Calculated properties

PBEsol predicts that BaNb2O6 (space group C2/m) has a volume per atom of 15.5 Å^3/atom. As measured, BaNb2O6 (P21/c) has a volume of 13.86 Å³/atom (diffraction).
PET-MAD-S 1.6 (machine-learned potential) gives Ba3Hf2TiP6 (space group C2/m) a volume per atom of 24.0 Å^3/atom.